First-principles data

DFT-r2SCAN gives kappa-Hf9Mo4Ni a bulk modulus B of 149 GPa.
DFT-r2SCAN predicts that cubic PtSbSe in P2_13, No. 198 has a bulk modulus B of 107 GPa.
DFT-r2SCAN predicts that monoclinic Ba3MgSr in C2/m, No. 12 has a bulk modulus B of 10 GPa.
DFT-r2SCAN gives pyrite-type SnO2 in Pa-3 a bulk modulus B of 229 GPa. Experimentally, it has a bulk modulus of 252 GPa (powder, multi-anvil X-ray diffraction).
DFT-r2SCAN gives NbSe4 in P4/mcc a bulk modulus B of 56 GPa.
DFT-r2SCAN gives monoclinic Ba3Pt2Sn4 in C2/m, No. 12 a bulk modulus B of 48 GPa.
r2SCAN+rVV10 gives sulvanite-type Cu3Te4V in P-43m, No. 215 a bulk modulus B of 37 GPa.
DFT-r2SCAN gives monoclinic Ca3P14Si8 in P2_1/c, No. 14 a bulk modulus B of 54 GPa.
DFT-r2SCAN predicts that tetragonal Au2CoZn5 in I4/mmm, No. 139 has a bulk modulus B of 124 GPa.
DFT-r2SCAN gives Y3Mg3Rh2Ag in P-62m a bulk modulus B of 77 GPa.
DFT-r2SCAN predicts that BaPdSi4 in C2/m has a bulk modulus B of 65 GPa.
DFT-r2SCAN gives tetragonal AuY2Zn in P4/mmm, No. 123 a bulk modulus B of 80 GPa.
DFT-r2SCAN predicts that tetragonal As2Co2Sr in I4/mmm, No. 139 has a bulk modulus B of 75 GPa.
r2SCAN+rVV10 gives orthorhombic O2Rb3Tl in Pmmn, No. 59 a bulk modulus B of 18 GPa.
DFT-r2SCAN gives rhombohedral Cu4P10Sb in R3m, No. 160 a bulk modulus B of 82 GPa.
DFT-r2SCAN predicts that orthorhombic AuBa2Pd2 in Immm, No. 71 has a bulk modulus B of 54 GPa.
DFT-r2SCAN predicts that tetragonal IrNi2Ti in P4/mmm, No. 123 has a bulk modulus B of 240 GPa.
DFT-r2SCAN predicts that Ca2Rh12Ge7 in P-6 has a bulk modulus B of 176 GPa.
r2SCAN+U gives trigonal BaMnO6W in P312, No. 149 a bulk modulus B of 103 GPa.
DFT-r2SCAN predicts that monoclinic MgO6TeZn2 in C2/c, No. 15 has a bulk modulus B of 98 GPa.
DFT-r2SCAN gives cubic Co2SiZn3 in Fd-3m, No. 227 a bulk modulus B of 155 GPa.
DFT-r2SCAN predicts that tetragonal NiP2RuSr in I-4m2, No. 119 has a bulk modulus B of 87 GPa.
DFT-r2SCAN predicts that orthorhombic AlCa2Cu in Amm2, No. 38 has a bulk modulus B of 36 GPa.
DFT-r2SCAN gives monoclinic Ti7Zn3 in C2/m, No. 12 a bulk modulus B of 104 GPa.